DFT results

With r2SCAN+D3(BJ)-ATM, we obtain for monoclinic Ba2LaSbO6 in C2/m, #12 (cell parameters taken from Ba2LaBiO6) a computed smallest direct gap of 4.469 eV.
Calculations on hexagonal YNiSb in P63/mmc, #194 with r²SCAN yield a lowest optical phonon at the zone centre (negative if imaginary) of -66.87 cm⁻¹.
Calculations on rhombohedral K2RbYI6 in R3, #146 with SevenNet-l3i5 (machine-learned potential) yield an energy of formation of -1.58 eV/atom.
Calculations on CaPbTeBr2 in P2/m with r2SCAN+rVV10 yield a hole mass (harmonic mean over directions) of 1.130 m_e, a highest zone-centre vibration of the computed cell of 203.9 cm⁻¹ and an energy of mixing from Pb2TeBr2 and Ca2TeBr2 in the R-3m structure of -4.050 meV/atom.
Calculations on cubic Cs2CoCl6 in Fm-3m, #225 with r²SCAN yield an energy of formation of -1.44 eV/atom.
With GFN1-xTB (tight binding), we obtain for orthorhombic GaAl4PAs4 in Imm2, #44 a shear modulus (Hill average) of 30.21 GPa, a Young's modulus (Hill average) of 78.65 GPa, a Poisson's ratio (Hill average) of 0.302, a Vickers hardness (empirical estimate) of 4.562 GPa, a longitudinal speed of sound in a polycrystal of 5.255 km/s and a transverse speed of sound in a polycrystal of 2.801 km/s.
Calculations on tetragonal GaAl2P2As in I-4m2, #119 with r²SCAN yield a lattice constant a of 3.912 Å, a lattice constant c of 16.60 Å, a density of 3.406 g/cm³, a mean distance to the nearest neighbour of 2.385 Å, a shortest distance from P to its first shell of neighbours of 2.375 Å and a longest distance from P to its first shell of neighbours of 2.379 Å.
Calculations on trigonal PdZn2 in P-3m1, #164 with HSE06 (remark: without LO-TO splitting) yield a top optical phonon of 195 cm-1.
With r²SCAN, we obtain for TiCu2Ni2 in I4/mmm (on the lattice of TiCu2Al2) a computed band gap of 0.00 eV.
With r2SCAN+D3(BJ), we obtain for BF2 in P21/c (at 2 GPa) a lowest optical phonon at the zone centre (negative if imaginary) of 41.64 cm⁻¹.
Calculations on orthorhombic NiSi in Pmmn, #59 (cell parameters taken from NiAl) with r²SCAN (remark: without LO-TO splitting) yield a top optical phonon of 307 cm-1. In the lab, NiSi (Pnma) shows a highest zone-centre phonon of 398 cm⁻¹ (film, Raman scattering at room temperature).
Calculations on orthorhombic In2VAsO8 in Amm2, #38 with PBEsol yield an energy of formation of -1.79 eV/atom.